Computed values

At the r²SCAN level, AgCuCdSnSeS3 (P1) (-1.5% biaxial strain in the (010) plane) shows a theoretical smallest direct gap of 0.332 eV. At the PBEsol+D3(BJ) level, BaFBr (P-6m2) (on the lattice of BaFI) shows a theoretical smallest direct gap of 4.100 eV. In the lab, unstrained BaFBr (P4/nmm) shows an optical gap of 7.6 eV (excitation spectrum threshold). According to HSE, ordered Sc0.75Al0.25N (I4/mmm) (+1% biaxial strain in the (001) plane, other dimensions held) has a theoretical smallest direct gap of 1.427 eV, an energy relative to the unstrained cell of 3.168 meV/atom and a mean in-plane stress, positive in tension of 4.902 GPa. At the r²SCAN level, LiTiPdAl (F-43m) shows a theoretical smallest direct gap of 1.314 eV. According to HSE, CdPbF6 (R-3) (on the lattice of MgPbF6) has a theoretical smallest direct gap of 4.529 eV. At the vdW-DF3-opt1 level, gallium aluminum nitride (GaAl2N3) (Immm) (+1.5% biaxial strain in the (010) plane, other dimensions held) shows a theoretical smallest direct gap of 2.402 eV. In the lab, GaAl2N3 (alloy, P63mc) shows a band gap of 4.87 eV (film, optical transmittance and reflectance). At the B1WC level, BiSbAlS4Br (Cm) shows a theoretical smallest direct gap of 2.353 eV. According to GGA-PBEsol, ordered Li3As0.5Sb0.5 (P-6m2) has a theoretical smallest direct gap of 1.553 eV. According to HSE, MgHg4STe4 (I-4m2) (+0.75% biaxial strain in the (001) plane) has a theoretical smallest direct gap of 0.515 eV, an energy relative to the unstrained cell of 0.494 meV/atom and a mean in-plane stress, positive in tension of 0.319 GPa. According to r²SCAN0+SOC, In3Al2Sb2As3 (R3m) (+1% uniaxial strain along [1-100]) has a theoretical smallest direct gap of 0.850 eV, an energy relative to the unstrained cell of 0.814 meV/atom and a uniaxial stress, positive in tension of 0.919 GPa. At the r²SCAN level, magnesium cadmium sulfide (Mg2CdS3) (Cc) shows a theoretical smallest direct gap of 3.094 eV. According to HSE, ScGeSbTe4 (R3m) (+1.5% biaxial strain in the (0001) plane) has a theoretical smallest direct gap of 0.437 eV. At the rVV10 level, AgNCO (P21/m) shows a theoretical smallest direct gap of 2.970 eV. At the HSE level, ScYAl2N4 (P2/m) (on the lattice of ScInAl2N4) shows a theoretical smallest direct gap of 1.699 eV. According to HSE06+D3, SiSSe (Ima2) (at 6 GPa) has a theoretical smallest direct gap of 3.253 eV. At the rSCAN level, zinc-blende Si0.5Ge0.5 (F-43m) (+0.5% uniaxial strain along [110]) shows a theoretical smallest direct gap of 2.005 eV. According to vdW-DF3-opt2, InAl4P5 (R3m) (+0.5% biaxial strain in the (0001) plane) has a theoretical smallest direct gap of 1.909 eV. According to HSEsol, Pb2SnS2Te (P3m1) has a theoretical smallest direct gap of 0.602 eV. According to M06-SX, cesium palladium bromide (CsPdBr3) (C2/m) has a theoretical smallest direct gap of 3.147 eV. According to HSE, Rb4AuBr3 (Cmmm) has a theoretical smallest direct gap of 3.919 eV. At the N12-SX level, tin(IV) sulfide (R-3m) (-1.6% biaxial strain in the (0001) plane) shows a theoretical smallest direct gap of 2.576 eV. In the lab, unstrained SnS2 (CdI2 type (C6), P-3m1) shows a smallest direct gap of 2.88 eV (direct transition, optical absorption). According to LDA, ordered Ga0.5Al0.5Sb (P21/m) (remark: doubtful: the gap is so narrow that the bands may be crossed or inverted) has a theoretical smallest direct gap of 0.216 eV. According to rVV10, Sc2Si4O11 (P-1) (on the lattice of Al2Si4O11) has a theoretical smallest direct gap of 3.989 eV. At the GW (G₀W₀@HSE06) level, BaMg2PAs (P3m1) shows a theoretical smallest direct gap of 2.712 eV. At the GGA-PBEsol level, Bi2Si2O7 (C2/m) (at 12 GPa) shows a theoretical smallest direct gap of 2.844 eV. According to r²SCAN, t-hafnia (-1.5% biaxial strain in the (110) plane) has a theoretical smallest direct gap of 5.272 eV. As measured, unstrained HfO2 (phase not stated) has a smallest direct gap of 5.9 eV. At the LDA level, lead bismuth vanadium oxide (PbBiVO5) (P-1) (-1.5% uniaxial strain along [001], other dimensions held) shows a theoretical smallest direct gap of 2.788 eV. According to HSE, Na3ClF2 (P-3m1) has a theoretical smallest direct gap of 5.361 eV. At the HSE06+D3(BJ) level, gallium(II) telluride (R-3m) (-1.5% uniaxial strain along [11-20]) shows a theoretical smallest direct gap of 1.401 eV, an energy relative to the unstrained cell of 1.643 meV/atom and a uniaxial stress, positive in tension of -1.214 GPa. Experiment gives GaTe (P63/mmc) a smallest direct gap of 1.45 eV (film, optical transmission). At the revM11 level, w-boron nitride (P63mc) (-0.5% biaxial strain in the (11-20) plane) shows a theoretical smallest direct gap of 15.54 eV. Experimentally, BN (hexagonal (h-BN), P63/mmc) has a smallest direct gap of 6.4 eV (film, 300 K, photocurrent spectroscopy). According to WC, tetragonal rutile stannic oxide has a theoretical smallest direct gap of 1.072 eV. In the lab, SnO2 (P42/mnm) shows a band gap of 3.5 eV (n-type electrode). At the GW (G₀W₀@r²SCAN) level, ZrSiC2 (P3m1) shows a theoretical smallest direct gap of 1.268 eV.